DFT results

r2SCAN meta-GGA run on BaSrSnO4 in I4mm finished: computed least direct gap = 3.84 eV
r²SCANh run on triclinic CuBe3AlSe5 in No. 1 finished: computed least direct gap = 3.32 eV, density = 4.52 g/cm³
PBE0 run on hexagonal BeAl2O4 in No. 186 finished: computed least direct gap = 9.37 eV, density = 3.73 g/cm³, energy above competing phases = 32 meV/atom [observed: BeAl2O4 (chrysoberyl, Pnma): band gap 9.0 eV (single crystal); BeAl2O4 (orthorhombic, Pnma): density 3.65 g/cm³ (298 K)]
HSEsol run on rhombohedral CaGe2Cl4 in No. 166 finished: computed least direct gap = 1.09 eV, density = 2.57 g/cm³, energy above competing phases = 38 meV/atom
HSE06 hybrid DFT run on tetragonal BeGa2S4 in No. 82 finished: computed least direct gap = 3.88 eV
HSE06 hybrid DFT run on trigonal BaSc2ZrS6 in No. 149 finished: computed least direct gap = 2.93 eV
HSE06 hybrid DFT run on trigonal CsCuCl2 in No. 154 finished: computed least direct gap = 3.46 eV
r²SCANh run on NaAlO2 in Pna21 finished: computed least direct gap = 5.59 eV, density = 2.79 g/cm³ [observed: density 2.693 g/cm³ (β)]
r²SCANh run on tetragonal BiOBr in P4/nmm finished: computed least direct gap = 3.49 eV, density = 7.75 g/cm³, energy above competing phases = -64 meV/atom [observed: smallest direct gap 3.0 eV (293 K, optical absorption), density 8.08 g/cm³ (tetragonal, 298 K)]
HSE06 hybrid DFT run on rhombohedral PbHfO3 in No. 161 finished: computed least direct gap = 4.08 eV [observed: PbHfO3 (perovskite, Pbam): band gap 3.4 eV (optical measurement)]
HSE06 hybrid DFT run on orthorhombic MgRuBr4 in No. 43 finished: computed least direct gap = 2.35 eV
r²SCAN+rVV10 run on monoclinic Ni2PdBr6 in No. 10 finished: computed least direct gap = 0.82 eV
r²SCAN+U run on orthorhombic MnScTiO4 in No. 36 finished: computed least direct gap = 1.84 eV
HSE06 hybrid DFT run on tetragonal NaLu2HF6 in No. 82 finished: computed least direct gap = 5.50 eV, density = 6.64 g/cm³, energy above competing phases = 72 meV/atom
HSEsol run on monoclinic Cs2MgBr4 in No. 11 finished: computed least direct gap = 5.19 eV, density = 3.62 g/cm³, energy above competing phases = 28 meV/atom
r²SCAN+U+rVV10 run on tetragonal Mn4NCl5 in No. 82 finished: computed least direct gap = 2.55 eV
HSE06 hybrid DFT run on cubic MgHfOsSn in No. 216 finished: computed least direct gap = 0.99 eV
DFT (PBEsol) run on hexagonal Be3AlC2 in No. 194 finished: computed least direct gap = 2.02 eV
r²SCAN+U run on tetragonal Na2HgMoF4 in No. 87 finished: computed least direct gap = 2.32 eV
r2SCAN meta-GGA run on hexagonal GdHSe in No. 187 finished: computed least direct gap = 2.53 eV
r2SCAN meta-GGA run on O3-NaVO2 finished: computed least direct gap = 0.50 eV
DFT (PBE) run on monoclinic LuTaO4 in No. 4 finished: computed least direct gap = 3.71 eV
r2SCAN meta-GGA run on Ca3BeTiN4 in C2 finished: computed least direct gap = 2.92 eV
HSE06 hybrid DFT run on tetragonal Ag2BaGeS4 in No. 121 finished: computed least direct gap = 2.23 eV, density = 4.80 g/cm³ [observed: density 4.93 g/cm³ (tetragonal, calculated from X-ray cell)]